According to r²SCAN, B1 In3 N3 P1 (space group No. 156) ((11-20)-plane biaxial strain: +2%, cell clamped out of plane) has an energy difference ΔE with respect to the unstrained lattice of 12.17 meV/atom and a mean in-plane normal stress in the tension-positive convention of 6.311 GPa.

According to r²SCAN-L, Pd2Ni4ZnCd5 (space group I4/mmm) (at 6 GPa) has a calculated band gap E_g of 0.00 eV.

At the GGA-PBEsol level, the La-Sc-Ga compound LaSc2Ga3 (space group No. 123) shows a bulk elastic modulus of 75 GPa.

According to HSE, PbSc2SnO6 (space group R3) has an elastic constant C13 of 93.50 GPa, an elastic constant C33 of 209.3 GPa, an elastic constant C44 of 58.40 GPa, a ν_VRH of 0.314, a longitudinal acoustic velocity (polycrystalline average) of 6.028 km s⁻¹ and a transverse sound velocity v_t of the polycrystalline aggregate of 3.138 km s⁻¹.

At the GGA-PBEsol level, cadmium zinc telluride (CdZn3Te4) (space group No. 6) (using the MgZn3Te4 cell parameters) (remark: doubtful) shows a mean electronic dielectric constant ε_∞ of 8.777 and a polarization-averaged long-wavelength refractive index of 2.963.

At the r²SCAN0 level, cadmium mercury selenide (Cd3HgSe4) (space group No. 160) (using the Cd3HgS4 cell parameters) shows a calculated E_g^dir of 2.034 eV.

At the PET-OMat-S (machine-learned potential) level, tin germanide (SnGe) (space group No. 187) (-0.75% strain applied along the [0001] axis) shows an energy difference ΔE with respect to the unstrained lattice of 0.463 meV/atom and a longitudinal stress in uniaxial tension (+) or compression (−) of -0.669 GPa.

Experimentally, MgTe (β, wurtzite, P63mc) at ambient pressure has a static permittivity of 6.1. At the GGA-PBEsol level, rock-salt magnesium telluride (under an applied pressure of 2 GPa) shows a static dielectric constant of 20.1.

According to PET-MAD-S 1.6 (machine-learned potential), strontium peroxide (space group No. 33) has a directionally averaged lattice thermal conductivity κ_L at 300 K of 4.790 W m-1 K-1 and a lattice thermal conductivity (κ_xx + κ_yy + κ_zz)/3 at 300 K with one isotope per element of 4.799 W m-1 K-1.

According to LDA, the Ca-Ir-Cu compound CaIrCu (space group No. 74) has an average DOS within approximately ±0.2 eV of the Fermi level of 0.794 states/eV per atom.

At the GGA-PBEsol level, SnPb3Ge2Si2 (space group C2) shows an atomic volume of 29.4 Å³ per atom.

In experiments on unstrained PbO2 (P42/mnm), the volume is 13.88 Å³/atom (diffraction). At the GGA-PBEsol level, beta-PbO2 (space group P42/mnm) (-1.2% biaxial strain in the (100) plane) shows an atomic volume of 14.1 Å³ per atom.